First-principles data

Formula  Symmetry  System  Functional  Remark  Result  experimental value
ordered AlAs0.75Sb0.25  Cm  under +1.2% of biaxial strain in the (10-10) plane (on the ordered crystal's own axes)  PBEsol  -  theoretical max. energy gap near E_F 0.441 eV; theoretical E_LUMO − E_HOMO 0.441 eV  -
Ga3AsSb2  Imm2  (100) surface, 8.6 Å film  PBE  -  E_vac − E_VBM 4.69 eV  -
Bi3SbTe6  Cm  sheet, 2 layers  PBE0@PBE  -  electron affinity 4.00 eV  -
Si2CGe  Pmn2_1  (100) surface, 5.1 Å film  r2SCAN  -  electron work function 4.99 eV  -
ordered Ta0.375Nb0.625  Pmmm  -  PBEsol  -  formation energy per atom 0.00 eV atom⁻¹  -
FeNiB2  I-4m2  neutral vacancy on the B sublattice (V_B) (site 2 of 2), 32-atom cell  r2SCAN  -  DOS within ~0.4 eV of E_F 0.384 states/eV per atom; spin polarization near the Fermi level -16.24 %; net spin magnetisation per cell 12.25 Bohr magnetons; maximum atom-resolved spin moment 2.100 Bohr magnetons  -
MnNiAs  F-43m  (110) surface, 10.0 Å film  r2SCAN  -  electron work function 4.55 eV  -
Ti5C2N3  R-3m  -  PET-OMat-S (machine-learned potential)  -  formation energy per atom -1.45 eV atom⁻¹  -
ordered Ga0.5Al0.5As0.375Sb0.625  P1  Te replacing Sb (Te_Sb) (site 5 of 5), 1 in 10  r2SCAN  doubtful: it includes the strain energy of another functional's geometry  ΔE_sub 0.20 eV  -
Mg3La3TlGa2  P3  neutral La-on-Mg antisite, 27-atom cell, from the pure elements  PET-OMat-S (machine-learned potential)  -  ΔE_f 0.61 eV  -
CaCu2Si2  I4/mmm  (100) surface, 8.1 Å film  r2SCAN  doubtful: it includes the strain energy of another functional's geometry  specific surface energy 1.34 J/m2  -
ordered BaZr0.5Ti0.5O3  Fm-3m  -  PBEsol  -  theoretical max. energy gap near E_F 2.387 eV; theoretical E_LUMO − E_HOMO 2.387 eV  BaZr0.5Ti0.5O3 (alloy, Pm-3m): band gap = 3.3 eV (diffuse reflectance)
Na8CdSb3  P-6  far pair  PBEsol  doubtful  pair association energy (negative favors association) 0.102 eV  -
YLuF6  P2/m  neutral F vacancy (next to 3 F, 2 Lu and 1 Y), 32-atom cell  PBEsol  -  net spin magnetisation per cell 1 Bohr magnetons; maximum atom-resolved spin moment 0.098 Bohr magnetons  -
SbAlSe3  P3m1  -  PBE+D3(BJ)  doubtful  total (electronic + ionic) dielectric constant 21.1  -
zinc-blende GaAs  F-43m  -  PBEsol  -  longitudinal wave speed c_L in a polycrystal 4.895 km/s; transverse acoustic velocity v_T in polycrystalline form 2.849 km/s; Debye temperature derived from elastic moduli 332.5 K  longitudinal speed of sound = 5.24 km/s, transverse speed of sound = 3.35 km/s (single crystal, 300 K, piezoelectrically active shear mode), Debye temperature = 360 K (zinc blende, calorimetric)
ordered Mg0.5Hg0.5Se0.5Te0.5  R3m  (11-20) surface, 6.7 Å film  PBE  -  E_vac − E_VBM 5.29 eV  -
ordered Sn0.5Si0.5O2  Pmn2_1  (100) surface, 4.4 Å film  rigid-ion Morse (force field)  -  specific surface energy 2.11 J/m2  -
AgCu2Al3  P2/m  neutral vacancy on the Ag sublattice (V_Ag), 36-atom cell  PBEsol  -  average displacement of first-nearest-neighbor atoms away from the defect site -0.047 Å; maximum host-atom displacement 0.110 Å  -
InGa2N3  Cmc2_1  (100) surface, 10.0 Å film  PET-OMat-S (machine-learned potential)  -  specific surface energy 1.52 J/m2  -
bismuth oxyselenide  I4/mmm  (101) surface, 11.2 Å film  PBE  -  E_vac − E_VBM 4.56 eV  Bi2O2Se (I4/mmm): ionisation energy = 5.1 eV (n-type, valence band level)
Ti3Co3Ge2Si  P3  -  r2SCAN  -  DOS within ~0.4 eV of E_F 0.667 states/eV per atom  -
ordered GaSe0.5S0.5  R3m  sheet, 1 layer  PBEsol+D3(BJ)  doubtful  E_vac − E_VBM 5.92 eV  -
ordered Ta0.5Nb0.5P2  Cm  -  PW91  doubtful: it includes the strain energy of another functional's geometry  formation energy per atom -0.72 eV atom⁻¹  -
InGaSSe  P3m1  -  PBE+D3(BJ)  -  cell length a 3.811 Å; unit-cell edge length c 16.03 Å  -
BaClBr  P4/nmm  (100) surface, 4.9 Å film  rev-vdW-DF2  -  electron affinity 2.55 eV  -
monoclinic copper difluoride  -  -  PET-MAD-S 1.6 (machine-learned potential)  -  average volume per atom 11.4 A^3/atom  volume = 11.57 Å³/atom (diffraction)
Hg2ZnTe3  P1  neutral vacancy on the Hg sublattice (V_Hg) (site 4 of 4), 24-atom cell, from the pure elements  PBEsol  -  ΔE_f 1.42 eV  -
PrScAgZn  P4mm  -  PBEsol  -  average volume per atom 20.8 A^3/atom  -
ordered Sn0.75Ge0.25  P3m1  (11-20) surface, 9.1 Å film, hydrogen-capped  LDA  -  electron affinity 4.29 eV  -
HfZrBr4Cl4  P2  -  PW91  doubtful: it includes the strain energy of another functional's geometry  formation energy per atom -1.72 eV atom⁻¹  -
RuPdZnPb  P4mm  (110) surface, 9.1 Å film  PBEsol  -  theoretical band gap E_g 0.00 eV  -